{"compound": "orthorhombic HfO5Sc2", "space_group": "Cmcm", "system": "gap: G0W0, wavelength: 355, thickness: 500", "method": "r2SCAN with independent particles and G0W0's gap, at long wavelengths", "long-wavelength refractive index (IPA)": 1.86, "static birefringence Δn (IPA)": 0.031}
{"compound": "tetragonal GeLi2SrTe4", "space_group": "I-42m", "system": "gap: HSE06, wavelength: 589, thickness: 500", "method": "r2SCAN with independent particles and HSE06's gap, at long wavelengths", "long-wavelength refractive index (IPA)": 2.62, "static birefringence Δn (IPA)": 0.086}
{"compound": "rhombohedral Cr2O11Ta2", "space_group": "R-3m", "system": "gap: G0W0, wavelength: 193, thickness: 500", "method": "r2SCAN with independent particles and G0W0's gap, at long wavelengths", "long-wavelength refractive index (IPA)": 2.12, "static birefringence Δn (IPA)": 0.013}
{"compound": "Hg2P3Cl", "space_group": "C2/c", "system": "gap: own, wavelength: 1550, thickness: 500", "method": "r2SCAN with independent particles and r2SCAN+rVV10's gap, at long wavelengths", "long-wavelength refractive index (IPA)": 3.23, "static birefringence Δn (IPA)": 0.165}
{"compound": "CuPt-ordered In0.5Ga0.5P", "system": "gap: HSE06, wavelength: 589, thickness: 500", "method": "r2SCAN with independent particles and HSE06's gap, at long wavelengths", "long-wavelength refractive index (IPA)": 2.98, "static birefringence Δn (IPA)": 0.019}
{"compound": "tetragonal F5Tl2V", "space_group": "P4/mmm", "system": "gap: own, wavelength: 193, thickness: 500", "method": "r2SCAN with independent particles and r2SCAN's gap, at long wavelengths", "long-wavelength refractive index (IPA)": 1.78, "static birefringence Δn (IPA)": 0.010}
{"compound": "orthorhombic BaTe4Y2", "space_group": "Pnma", "system": "gap: HSE06, wavelength: 750, thickness: 500", "method": "r2SCAN with independent particles and HSE06's gap, at long wavelengths", "long-wavelength refractive index (IPA)": 2.70, "static birefringence Δn (IPA)": 0.058}
{"compound": "MgZn2S3", "space_group": "Cmc21", "system": "gap: G0W0, wavelength: 589, thickness: 500", "method": "r2SCAN+rVV10 with independent particles and G0W0's gap, at long wavelengths", "long-wavelength refractive index (IPA)": 2.12, "static birefringence Δn (IPA)": 0.015}
{"compound": "orthorhombic In4Se3 (tetraindium triselenide)", "space_group": "Pnnm", "system": "gap: HSE06, wavelength: 589, thickness: 500", "method": "r2SCAN+rVV10 with independent particles and HSE06's gap, at long wavelengths", "long-wavelength refractive index (IPA)": 3.54, "static birefringence Δn (IPA)": 0.583}
{"compound": "rhombohedral Ba3O8Ta2", "space_group": "R-3m", "system": "gap: HSE06, wavelength: 420, thickness: 500", "method": "r2SCAN with independent particles and HSE06's gap, at long wavelengths", "long-wavelength refractive index (IPA)": 1.878, "static birefringence Δn (IPA)": 0.020}
{"compound": "tetragonal Sr3Al2O6 (tristrontium aluminate)", "space_group": "I4/mmm", "system": "gap: HSE06, wavelength: 589, thickness: 500", "method": "r2SCAN with independent particles and HSE06's gap, at long wavelengths", "long-wavelength refractive index (IPA)": 1.80, "static birefringence Δn (IPA)": 0.024, "measured": "Sr3Al2O6 (Pa-3): refractive index = 1.728 (powder, at 589 nm, grain immersion)"}
{"compound": "chalcopyrite MgP2Sn", "system": "gap: HSE06, wavelength: 589, thickness: 500", "method": "r2SCAN with independent particles and HSE06's gap, at long wavelengths", "long-wavelength refractive index (IPA)": 2.82, "static birefringence Δn (IPA)": 0.033}
{"compound": "triclinic O10SrV4", "space_group": "P-1", "system": "gap: own, wavelength: 633, thickness: 200", "method": "r2SCAN+U with independent particles and r2SCAN+U's gap, at long wavelengths", "long-wavelength refractive index (IPA)": 2.46, "static birefringence Δn (IPA)": 0.349}
{"compound": "tetragonal HgSe4SiTl2", "space_group": "I-42m", "system": "gap: own, wavelength: 589, thickness: 500", "method": "r2SCAN with independent particles and r2SCANh's gap, at long wavelengths", "long-wavelength refractive index (IPA)": 2.837, "static birefringence Δn (IPA)": 0.159}
{"compound": "monoclinic aluminum niobate", "space_group": "C2/m", "system": "gap: HSE06, wavelength: 589, thickness: 500", "method": "r2SCAN with independent particles and HSE06's gap, at long wavelengths", "long-wavelength refractive index (IPA)": 1.969, "static birefringence Δn (IPA)": 0.076}
{"compound": "trigonal MnO6PtTe", "space_group": "P-31c", "system": "gap: HSE06, wavelength: 589, thickness: 200", "method": "r2SCAN+U with independent particles and HSE06's gap, at long wavelengths", "long-wavelength refractive index (IPA)": 2.24, "static birefringence Δn (IPA)": 0.211}
{"compound": "orthorhombic FO7Ta3", "space_group": "Cmm2", "system": "gap: HSE06, wavelength: 450, thickness: 500", "method": "r2SCAN with independent particles and HSE06's gap, at long wavelengths", "long-wavelength refractive index (IPA)": 2.134, "static birefringence Δn (IPA)": 0.310}
{"compound": "Ga2SnTe", "space_group": "I-42d", "system": "gap: own, wavelength: 589, thickness: 500", "method": "r2SCAN with independent particles and r2SCANh's gap, at long wavelengths", "long-wavelength refractive index (IPA)": 3.756, "static birefringence Δn (IPA)": 0.071}
{"compound": "Sr3Si2As4", "space_group": "C2/c", "system": "gap: HSE06, wavelength: 589, thickness: 500", "method": "r2SCAN with independent particles and HSE06's gap, at long wavelengths", "long-wavelength refractive index (IPA)": 2.91, "static birefringence Δn (IPA)": 0.217}
{"compound": "kesterite-type copper zinc germanium sulfide", "system": "gap: G0W0, wavelength: 248, thickness: 500", "method": "r2SCAN+rVV10 with independent particles and G0W0's gap, at long wavelengths", "long-wavelength refractive index (IPA)": 2.80, "static birefringence Δn (IPA)": 0.016, "measured": "refractive index = 2.65 (at 886 nm, variable-angle spectroscopic ellipsometry)"}
{"compound": "orthorhombic As6Ca5Ga2", "space_group": "Pbam", "system": "gap: HSE06, wavelength: 1100, thickness: 500", "method": "r2SCAN with independent particles and HSE06's gap, at long wavelengths", "long-wavelength refractive index (IPA)": 3.20, "static birefringence Δn (IPA)": 0.286}
{"compound": "rutile tin dioxide", "system": "gap: G0W0, wavelength: 193, thickness: 500", "method": "r2SCAN with independent particles and G0W0's gap, at long wavelengths", "long-wavelength refractive index (IPA)": 1.91, "static birefringence Δn (IPA)": 0.077, "measured": "refractive index = 2.1, size of the birefringence = 0.097 (cassiterite (rutile), at 589 nm)"}
{"compound": "rock-salt magnesium sulfide", "system": "gap: G0W0, wavelength: 589, thickness: 500", "method": "r2SCAN with independent particles and G0W0's gap, at long wavelengths", "long-wavelength refractive index (IPA)": 2.16, "static birefringence Δn (IPA)": 0.000, "measured": "refractive index = 2.268 (at 589 nm, 298 K)"}
{"compound": "tetragonal Ga2Se5", "space_group": "I4/m", "system": "gap: HSE06, wavelength: 589, thickness: 500", "method": "r2SCAN+rVV10 with independent particles and HSE06's gap, at long wavelengths", "long-wavelength refractive index (IPA)": 3.17, "static birefringence Δn (IPA)": 0.701}
{"compound": "monoclinic FeGaLa2O6", "space_group": "P2_1/c", "system": "gap: own, wavelength: 413, thickness: 200", "method": "r2SCAN+U with independent particles and r2SCAN+U's gap, at long wavelengths", "long-wavelength refractive index (IPA)": 2.24, "static birefringence Δn (IPA)": 0.034}
{"compound": "SiPN3", "space_group": "P21", "system": "gap: HSE06, wavelength: 589, thickness: 500", "method": "r2SCAN with independent particles and HSE06's gap, at long wavelengths", "long-wavelength refractive index (IPA)": 1.94, "static birefringence Δn (IPA)": 0.096}
{"compound": "tetragonal AlO6Ta2", "space_group": "P4_2/mnm", "system": "gap: HSE06, wavelength: 589, thickness: 500", "method": "r2SCAN with independent particles and HSE06's gap, at long wavelengths", "long-wavelength refractive index (IPA)": 2.406, "static birefringence Δn (IPA)": 0.594}
{"compound": "cubic ordered Cd0.75Zn0.25Se", "space_group": "P-43m", "system": "gap: HSE06, wavelength: 193, thickness: 500", "method": "r2SCAN+rVV10 with independent particles and HSE06's gap, at long wavelengths", "long-wavelength refractive index (IPA)": 2.49, "static birefringence Δn (IPA)": 0.000}
{"compound": "orthorhombic O4S3Tb4", "space_group": "Amm2", "system": "gap: own, wavelength: 589, thickness: 500", "method": "r2SCAN with independent particles and r2SCANh's gap, at long wavelengths", "long-wavelength refractive index (IPA)": 2.311, "static birefringence Δn (IPA)": 0.465}
{"compound": "jeppeite (potassium hexatitanate)", "system": "gap: HSE06, wavelength: 589, thickness: 500", "method": "r2SCAN with independent particles and HSE06's gap, at long wavelengths", "long-wavelength refractive index (IPA)": 2.10, "static birefringence Δn (IPA)": 0.107}
{"compound": "monoclinic Na2Ti6O13 (sodium hexatitanate)", "space_group": "C2/m", "system": "gap: HSE06, wavelength: 589, thickness: 500", "method": "r2SCAN with independent particles and HSE06's gap, at long wavelengths", "long-wavelength refractive index (IPA)": 2.10, "static birefringence Δn (IPA)": 0.109}
{"compound": "cubic Cs2ReCl6 (cesium hexachlororhenate)", "space_group": "Fm-3m", "system": "gap: HSE06, wavelength: 589, thickness: 500", "method": "r2SCAN+rVV10 with independent particles and HSE06's gap, at long wavelengths", "long-wavelength refractive index (IPA)": 1.84, "static birefringence Δn (IPA)": 0.005}